DFT results

1. Nb8WMo7O32 [Fmm2, No. 42]: r²SCAN+U compression modulus 198 GPa
2. Ca3Pd4Si4N3 [I4/mmm, No. 139]: r²SCAN compression modulus 124 GPa
3. Ca2Zn12Al5 [R-3m, No. 166]: r²SCAN compression modulus 77 GPa
4. sodium zinc orthosilicate [Pc, No. 7]: r²SCAN compression modulus 85 GPa
5. Ni2Ir [Immm, No. 71]: r²SCAN compression modulus 251 GPa
6. Pb27Ti2TaO33 [P1, No. 1]: r²SCAN+rVV10 compression modulus 43 GPa
7. Bi3Ge6WO18 [P1]: r²SCAN compression modulus 38 GPa
8. Ca5Al2Sb6 [Pbam, No. 55]: r²SCAN compression modulus 43 GPa [measured: bulk modulus = 39.4 GPa (polycrystal, 300 K, ultrasonic sound velocities)]